Calculated properties

* rhombohedral NaLiBi2O6 in R3, rhombohedral: SevenNet-l3i5 (machine-learned potential) arithmetic mean of the Voigt and Reuss shear moduli 20.73 GPa, E_VRH 54.98 GPa, single-crystal elastic constant C11 145.1 GPa, single-crystal elastic constant C12 73.23 GPa, single-crystal elastic constant C13 19.71 GPa, single-crystal elastic constant C33 50.54 GPa
* monoclinic Cd2HfSiN4 in Pc, monoclinic: SevenNet-0 (machine-learned potential) arithmetic mean of the Voigt and Reuss shear moduli 49.08 GPa, E_VRH 130.9 GPa, isotropic Poisson ratio (VRH) 0.333, longitudinal acoustic velocity (polycrystalline average) 5.227 km s⁻¹, transverse elastic wave velocity in the polycrystal 2.613 km s⁻¹, θ_D from the mean sound velocity 361.5 K
* orthorhombic BaSrSnTiO6 in Pmmm, orthorhombic: MACE-MPA-0 (machine-learned potential) arithmetic mean of the Voigt and Reuss shear moduli 88.21 GPa, E_VRH 220.9 GPa, isotropic Poisson ratio (VRH) 0.252, longitudinal acoustic velocity (polycrystalline average) 6.642 km s⁻¹, transverse elastic wave velocity in the polycrystal 3.823 km s⁻¹, θ_D from the mean sound velocity 532.0 K
* cubic KSb2 in Fd-3m, cubic: PET-OMAD-S (machine-learned potential) arithmetic mean of the Voigt and Reuss shear moduli 17.28 GPa, E_VRH 44.64 GPa, single-crystal elastic constant C11 53.58 GPa, single-crystal elastic constant C12 26.74 GPa, single-crystal elastic constant C44 20.47 GPa, isotropic Poisson ratio (VRH) 0.291
* tetragonal hafnium germanate in I-4m2, tetragonal: MACE-MPA-0 (machine-learned potential) arithmetic mean of the Voigt and Reuss shear moduli 62.72 GPa, E_VRH 167.3 GPa, single-crystal elastic constant C11 279.1 GPa, single-crystal elastic constant C12 93.25 GPa, single-crystal elastic constant C13 128.4 GPa, single-crystal elastic constant C33 254.1 GPa
* GaP in P63mc, on the lattice of InP: PET-OMat-S (machine-learned potential) arithmetic mean of the Voigt and Reuss shear moduli 33.87 GPa, E_VRH 62.44 GPa, single-crystal elastic constant C11 64.50 GPa, single-crystal elastic constant C12 -2.74 GPa, single-crystal elastic constant C13 -7.77 GPa, single-crystal elastic constant C33 69.55 GPa [observed: unstrained GaP (F-43m): shear modulus 56 GPa (polycrystal, 298 K), Young's modulus 140 GPa]
* FeSi in P213, on the lattice of RuSi: SevenNet-l3i5 (machine-learned potential) arithmetic mean of the Voigt and Reuss shear moduli 41.75 GPa, E_VRH 89.56 GPa, single-crystal elastic constant C11 66.18 GPa, single-crystal elastic constant C12 19.30 GPa, single-crystal elastic constant C44 61.41 GPa, isotropic Poisson ratio (VRH) 0.073 [observed: unstrained FeSi (P213): shear modulus 116.5 GPa (ultrasonic interferometry with synchrotron X-rays), Young's modulus 312 GPa (polycrystal, 273 K, flexural resonance), C11 346.3 GPa (single crystal, 6.5 K, ultrasonic pulse-echo), C12 113 GPa (single crystal, 300 K), C44 139.2 GPa (single crystal, 6.5 K, ultrasonic pulse-echo)]
* cubic perovskite AlBiO3 in Pm-3m: MACE-MPA-0 (machine-learned potential) arithmetic mean of the Voigt and Reuss shear moduli 103.1 GPa, E_VRH 262.8 GPa, single-crystal elastic constant C11 298.1 GPa, single-crystal elastic constant C12 143.1 GPa, single-crystal elastic constant C44 124.7 GPa, isotropic Poisson ratio (VRH) 0.275
* orthorhombic Ti2N2ClBr in Pmm2, orthorhombic: PBE+D3(BJ) arithmetic mean of the Voigt and Reuss shear moduli 34.75 GPa, E_VRH 83.72 GPa, isotropic Poisson ratio (VRH) 0.204
* VZr in Pm-3m: CHGNet 0.3.0 (machine-learned potential) (remark: not the ground state) arithmetic mean of the Voigt and Reuss shear moduli 24.69 GPa, E_VRH 69.98 GPa, single-crystal elastic constant C11 175.2 GPa, single-crystal elastic constant C12 123.6 GPa, single-crystal elastic constant C44 23.96 GPa, isotropic Poisson ratio (VRH) 0.417
* monoclinic ZrSi3O8 in P2/m, monoclinic: PBE arithmetic mean of the Voigt and Reuss shear moduli 152.3 GPa, E_VRH 379.1 GPa, isotropic Poisson ratio (VRH) 0.245, longitudinal acoustic velocity (polycrystalline average) 9.951 km s⁻¹, transverse elastic wave velocity in the polycrystal 5.787 km s⁻¹
* CsRbMnHgF6 in P42/mmc: MACE-MPA-0+D3(BJ) (machine-learned potential) arithmetic mean of the Voigt and Reuss shear moduli 25.81 GPa, E_VRH 68.09 GPa, highest phonon frequency at q = 0 for the cell used in the calculation 446.7 cm-1, total energy with respect to the F-43m-ordered phase -1.691 meV per atom, isotropic Poisson ratio (VRH) 0.319, longitudinal acoustic velocity (polycrystalline average) 4.209 km s⁻¹
* monoclinic InAl7P5As3 in Cm, monoclinic: PET-OMAD-S (machine-learned potential) arithmetic mean of the Voigt and Reuss shear moduli 37.59 GPa, E_VRH 96.51 GPa, isotropic Poisson ratio (VRH) 0.284, empirically predicted hardness H_V 5.676 GPa, longitudinal acoustic velocity (polycrystalline average) 6.202 km s⁻¹, transverse elastic wave velocity in the polycrystal 3.408 km s⁻¹
* monoclinic Ag9In2Ga in P2/m, monoclinic: MACE-MPA-0 (machine-learned potential) (remark: doubtful) arithmetic mean of the Voigt and Reuss shear moduli 17.72 GPa, E_VRH 49.12 GPa, isotropic Poisson ratio (VRH) 0.386, longitudinal acoustic velocity (polycrystalline average) 3.172 km s⁻¹, transverse elastic wave velocity in the polycrystal 1.368 km s⁻¹, θ_D from the mean sound velocity 173.8 K
* SrGeMoO6 in P312: PET-MAD-S 1.6 (machine-learned potential) arithmetic mean of the Voigt and Reuss shear moduli 44.02 GPa, E_VRH 116.5 GPa, single-crystal elastic constant C11 239.6 GPa, single-crystal elastic constant C12 124.1 GPa, single-crystal elastic constant C13 59.69 GPa, single-crystal elastic constant C33 118.2 GPa
* rhombohedral Fe3AlO6 in R3, rhombohedral: PET-OMat-S (machine-learned potential) arithmetic mean of the Voigt and Reuss shear moduli 94.84 GPa, E_VRH 245.1 GPa, single-crystal elastic constant C11 346.1 GPa, single-crystal elastic constant C12 150.1 GPa, single-crystal elastic constant C13 121.5 GPa, single-crystal elastic constant C33 301.3 GPa